DFT results

crystal & symmetry & system & observed & method & remark & result \\
\hline
LaRhGa intermetallic & P4/nmm & - & - & r²SCAN+D3(BJ)+SOC & - & N(E) within ~0.2 eV of E$_F$ 0.730 states/eV per atom \\
ZrICl & C2/m & 2D sheet, 1 monolayer & - & mBEEF & doubtful: it includes the strain energy of another functional's geometry & formation enthalpy -1.43 eV atom⁻¹ \\
Ru$_2$Co$_2$NiAl$_5$ intermetallic & Amm2 & (0 1 0) face, 4.1-Å-thick slab & - & r2SCAN & - & N(E) within ~0.2 eV of E$_F$ 0.675 states/eV per atom; DOS spin polarization near E$_F$ -3.80 %; largest local spin magnetic moment μ$_{spin}$ 1.834 μ_B \\
hafnium lead carbide (Hf$_2$PbC) & P6$_3$/mmc & (11$\bar{2}$0) face, 8.3-Å-thick slab & - & MACE-MPA-0 (machine-learned potential) & - & specific surface energy 1.75 J m⁻² \\
CrAl intermetallic & P4/nmm & (1 1 0) face, 12.6-Å-thick slab & - & HSEsol & - & N(E) within ~0.2 eV of E$_F$ 0.382 states/eV per atom \\
MgZnIn & - & (11-20) film, about 9 Å thick, with Tl for the outermost In & - & HSE06 & - & computed electronic band gap 0.00 eV \\
SrCaPtAl intermetallic & R3m & - & - & r2SCAN & - & V/N 31.7 A^3/atom \\
1T-titanium disulphide & - & 2D sheet, 1 monolayer & - & r²SCAN+D3(BJ) & - & cleavage energy E$_{cl}$ 0.42 J m⁻² \\
In$_7$NP$_6$ & Imm2 & neutral $\mathrm{V_{In}}$ center (site 3 of 4), 28 atoms/cell & - & r2SCAN & doubtful: the result may have an error that comes from the set-up or the analysis & average outward displacement of the defect's nearest neighbors 0.400 Å \\
BaAgSn intermetallic & P4/nmm & (1 0 0) face, 9.7-Å-thick slab & - & PBEsol & - & specific surface energy 0.64 J m⁻² \\
Ti$_4$ZnN$_2$ (titanium zinc nitride) & Cmcm & neutral $\mathrm{V_{N}}$ center, 42 atoms per supercell, pure elements as reference & - & HSE06 & doubtful: it includes the strain energy of another functional's geometry & E$_{form}$ 4.49 eV \\
ZrRhZnIn intermetallic & F$\bar{4}$3m & $\mathrm{W_{Zr}}$ center, 1/8 substitution & - & r²SCAN+SOC & - & substitutional energy 2.49 eV \\
ordered Cd$_{0.8}$Hg$_{0.2}$O & I4/m & - & - & PBEsol & - & formation enthalpy -0.89 eV atom⁻¹ \\
TiTa$_6$Nb$_2$ intermetallic & P$\bar{3}$m1 & (11$\bar{2}$0) face, 6.9-Å-thick slab & - & PBEsol & - & N(E) within ~0.2 eV of E$_F$ 1.423 states/eV per atom \\
ordered In$_2$Se$_{0.5}$S$_{0.5}$ & C2/m & - & - & PBEsol+D3(BJ) & - & N(E) within ~0.4 eV of E$_F$ 0.290 states/eV per atom \\
La6Au3Cd2Cu10Sn9 & C2 & close pair & - & r2SCAN & - & minimum distance between the two cadmium atoms 3.133 Å \\
YRuIrSi$_2$ (yttrium ruthenium iridium silicide) & I$\bar{4}$m2 & neutral $\mathrm{V_{Y}}$ center, 25 atoms/cell & - & HSE12s & - & N(E) within ~0.4 eV of E$_F$ 0.315 states/eV per atom \\
InCrS$_3$ (indium chromium sulfide) & Cmc2$_1$ & 2D sheet, 2 layers thick & - & rVV10 & - & CBM depth below vacuum 5.03 eV \\
Sc$_2$InAlN$_4$ (scandium indium aluminum nitride) & P4/mmm & neutral $\mathrm{V_{Sc}}$ center, 32 atoms/cell & - & r²SCAN+rVV10 & doubtful: the moment doesn't fit the electron count, so bands are partly filled on this k-mesh & total magnetization of the cell 1.72 μ_B; largest local spin magnetic moment μ$_{spin}$ 0.566 μ_B \\
BaCa4Te5 & C2/m & neutral Te vacancy (next to 6 Ca), 30-atom cell, from the pure elements & - & PET-OMat-S (machine-learned potential) & - & E$_{form}$ 3.95 eV \\
LaY$_3$N$_4$ (lanthanum yttrium nitride) & Pm$\bar{3}$m & - & - & PBEsol & - & energy of mixing ΔE$_{mix}$ (reference states: LaN and YN, both in space group Fm$\bar{3}$m) 71.24 meV atom⁻¹ \\
EuBi$_2$O$_4$Cl & P4/mmm & - & a = 3.881, c = 8.933 Å (diffraction) & PBEsol & - & cell length a 3.872 Å; lattice parameter c 8.900 Å \\
InCrO$_3$ (indium chromium oxide) & R$\bar{3}$ & - & InCrO3 (Pnma): ordered moment 2.5 μB (for Cr, 1.5 K, neutron powder diffraction) & r²SCAN+rVV10 & - & hole conductivity effective mass (directional harmonic mean) 2.250 m_e; largest local spin magnetic moment μ$_{spin}$ 2.593 μ_B \\
LuBiO$_3$ (lutetium bismuth oxide) & Pnma & (1 0 0) face, 12.2-Å-thick slab & - & r2SCAN & - & specific surface energy 0.97 J m⁻² \\